According to PET-OMat-S (machine-learned potential), Ni3Cu3Sn2 [R3m, rhombohedral] has a lowest optical phonon frequency at Γ (imaginary shown as negative) of 50.89 1/cm. According to DFT-LDA, α-quartz GeO2 [P3121] (-1.2% biaxial strain in the (0001) plane) has a calculated bandgap energy of 3.30 eV. Experiment gives unstrained GeO2 (hexagonal, quartz type, P3121) a band gap of 6.6 eV. According to PET-OMat-S (machine-learned potential), NiO [R-3m, rhombohedral] (+1% equibiaxial strain in (0001)) has a cell volume per atom of 9.5 Å³/atom. Measurements on unstrained NiO (Fm-3m) find a volume of 9.08 Å³/atom (diffraction). According to HSE06@PBE, ZnHgSSe [R3m, rhombohedral] (-2% uniaxial deformation along [11-20]) has a calculated bandgap energy of 1.18 eV. According to BLYP, Sn2GeSeTe2 [P-3m1] (+0.8% biaxial strain in the (0001) plane) (remark: doubtful) has a strain-induced change in total energy of 0.819 meV/atom. According to DFT (PBEsol), NbTi3O8 [Cm, monoclinic] has a calculated density of 4.122 g/cm^3, an average nearest-neighbor distance of 1.872 Å, a unit cell dimension a of 12.15 Å, a cell parameter along the b axis of 3.817 Å, a lattice parameter c of 6.604 Å and a ∠(a, c) of the conventional cell of 106.5 degrees. At the DFT-LDA level, In2AlSb3 [P3m1] shows a cell volume per atom of 31.5 Å³/atom. According to PET-MAD-S 1.6 (machine-learned potential), TiO2 [Fm-3m, cubic] (same cell size and shape as ZrO2) has a lowest optical phonon frequency at Γ (imaginary shown as negative) of -259.6 1/cm. At the MACE-MPA-0 (machine-learned potential) level, PtPdSi [P3m1, trigonal] (applied [1-100]–[0001] shear of +1.5%) shows a strain-induced change in total energy of 0.857 meV/atom and a shear stress of 1.186 GPa. According to r2SCAN meta-GGA, Cd2AsI [P-6m2, hexagonal] has a density of states N(E) averaged over approximately EF ± 0.2 eV of 0.182 states/eV per atom and a Fermi velocity averaged over the Fermi surface of 4.657 10⁵ m/s. At the DFT (PBE) level, SrZrFe4 [F-43m, cubic] (under an applied pressure of 12 GPa) shows a cell volume per atom of 14.5 Å³/atom. According to PW91, Ti2W2AlC3 [P3m1] has a density of states N(E) averaged over approximately EF ± 0.4 eV of 0.295 states/eV per atom.